Calculated properties

Compound, Symmetry, Case, Functional, Remark, Computed band gap [eV], experiment
Ta2CSi, Pmmn, -, DFT (r2SCAN), -, 0.0, -
Zr₃S₂Se₄, -, freestanding sheet, hybrid DFT (HSE06), -, 1.3, -
ordered Sn₀.₃₁₂₅Ge₀.₆₈₇₅, P3m1, -, DFT (LDA), -, 0.0, -
Ni₃Sn₂Sb₂, C2/m, under biaxial strain of +2% in the (100) plane, DFT-PBEsol, -, 0.0, -
GeSi₂, C2/m, under biaxial strain of -1.5% in the (001) plane, DFT-PBEsol, -, 0.3, -
ScLuO3, P3m1, -, SCAN, -, 4.0, -
Ga₅Al₂SbAs₆, R3m, P = 4 GPa, DFT-PBEsol, -, 0.0, -
ordered Cd₀.₅Zn₀.₅Se, R3m, under biaxial strain of +2% in the (0001) plane, GLLB-SC, -, 1.6, "unstrained Cd0.5Zn0.5Se (alloy, F-43m): band gap = 2.1 eV (experimental value quoted from Adachi's 2009 compilation)"
PbGeZrTiO₆, Pmm2, -, HSE03, "doubtful: the step to a band edge, which was taken from another method's bands, may not hold here", 2.7, -
ordered BaZr₀.₅Ti₀.₅O₃, P4/mmm, "-3% [110] uniaxial strain, lateral dimensions fixed", PBE+SOC, -, 2.3, "unstrained BaZr0.5Ti0.5O3 (alloy, Pm-3m): band gap = 3.3 eV (diffuse reflectance)"
BaSnRu₂O₆, P4/mmm, -, DFT-PBE, -, 0.0, -
ordered PbS₀.₅Se₀.₅, R-3m, -, PBE0@PBE, -, 1.1, "PbS0.5Se0.5 (alloy, Fm-3m): band gap = 0.33 eV (300 K)"
K₃CO₃F, R-3c, under biaxial strain of +1% in the (10-10) plane, HSE06@PBE, -, 5.6, -
ordered Ge₀.₇₅Si₀.₂₅O₂, P2/m, -, GLLB-SC, -, 3.8, -
AgAl₅Se₈, F-43m, under biaxial strain of -4.5% in the (001) plane, WC, -, 1.0, -
ordered In₀.₁₂₅Al₀.₈₇₅N, Cm, +1.6% axial strain in the [100] direction, HSE06@PBE, -, 3.8, -
AlIn₄GaS₆, -, freestanding sheet, DFT-PBE, -, 1.8, -
Mg3ZnS3Se, Pmm2, -1% biaxial strain in the (001) plane, HSE06@PBE, -, 3.6, -
NiAs-type MoN, P63/mmc, -, SCAN, -, 0.0, "MoN (P63mc): band gap = 0 eV (a metal, no gap)"
TaW₃Mo₂N₆, P3m1, -, WC, -, 0.0, -
ordered Ge₀.₅Si₀.₅O₂, P6₃, -, WC, -, 4.2, -
Ni3Sn2Bi2, C2/m, -, optB88-vdW, -, 0.0, -
WVN₂, P4/mmm, in the unit cell of ZrVN₂, DFT-PBEsol, -, 0.0, -
GaSb, -, -, DFT (LDA), -, 0.1, "band gap = 0.68 eV (sphalerite, 298 K)"